crystal, symmetry, case, method, compression modulus [GPa], experiment
Al3As2Sb, I-4m2, on the lattice of Ga3As2Sb, PBE+D4, 65, -
BaTiO2S, Pm, -, SevenNet-0 (machine-learned potential), 64, -
YSc2AlN4, P2/m, -, r2SCAN+rVV10, 205, -
Mg2PbSnS4, Cmmm, -, PET-OMAD-S (machine-learned potential), 63, -
fcc Cu, -, -, GGA-PBE, 142, "bulk modulus 137.1 GPa (300 K, ultrasonic pulse-echo)"
In2GaSb2As, P3m1, -, PET-OMat-S (machine-learned potential), 40, -
MgGeO3, Cm, -, SevenNet-0 (machine-learned potential), 93, "MgGeO3 (ilmenite, R-3): bulk modulus 195 GPa (powder, isothermal, diamond anvil cell XRD)"
theta-TaN, P-6m2, -, GGA-PBE, 338, "bulk modulus 369 GPa (powder, synchrotron XRD in a diamond anvil cell to 41 GPa)"
Ti3Nb3Ga2, Pmm2, -, PET-MAD-S 1.6 (machine-learned potential), 111, -
zinc-blende NbN, -, -, GGA-PBE, 228, "NbN (hexagonal epsilon-NbN, P63/mmc): bulk modulus 373.3 GPa (ceramic, 300 K, ultrasonic interferometry)"
Fe9Co5Ni2, P4/mmm, -, MEAM (force field), 203, -
wurtzite HgSe, P63mc, -, r2SCAN+rVV10, 52, "HgSe (zinc blende, F-43m): bulk modulus 51.6 GPa (high-pressure elastic constant measurement)"
InGaAl2O6, R3, -, MACE-MPA-0 (machine-learned potential), 195, -
RuIr3O8, R-3, -, MACE-MPA-0 (machine-learned potential), 264, -
Ta4CN3, Pm-3m, -, GGA-PBEsol, 356, -
Ni3Zn4, C2/m, -, MACE-MPA-0 (machine-learned potential), 67, -
zinc-blende MgSe, F-43m, -, PBE+U, 45, "MgSe (Fm-3m): bulk modulus 62.8 GPa (powder, energy-dispersive X-ray diffraction under pressure)"
CoPdSi2, P21, -, PET-OMat-S (machine-learned potential), 182, -
AlGa2P3, I-4m2, -, GGA-PBEsol, 86, -
IrCu2Al3, P4/mmm, -, GGA-PBEsol, 160, -
Al3BAs4, P-43m, -, DFT-LDA, 87, -
Cu2Se, Pn-3m, -, r²SCAN, 58, -
Ti2TaWN4, P3m1, -, MACE-MPA-0 (machine-learned potential), 333, -
PbTaO3, Pm-3m, -, GGA-PBE, 190, -
GaBP2, P-4m2, -, DFT-LDA, 124, -
wurtzite AlN, -, -, MEAM (force field), 236, "bulk modulus 201 GPa (ceramic, hot pressed, 1% porosity)"
AlBP2, P-6m2, -, PET-OMat-S+D3(BJ) (machine-learned potential), 48, -
NaCd3, Pm-3m, -, PET-MAD-S 1.6 (machine-learned potential), 34, -
WRu, P4/mmm, -, GGA-PBEsol, 330, -
CaMg2Sb2, P-3m1, using the CaMg2Bi2 cell parameters, r²SCAN, 34, -
B2 MgLi, Pm-3m, -, GGA-PBE, 26, -
wurtzite HgTe, P63mc, -, PET-MAD-S 1.6 (machine-learned potential), 39, HgTe (F-43m): bulk modulus 42.2 GPa (quoted from Landolt-Börnstein)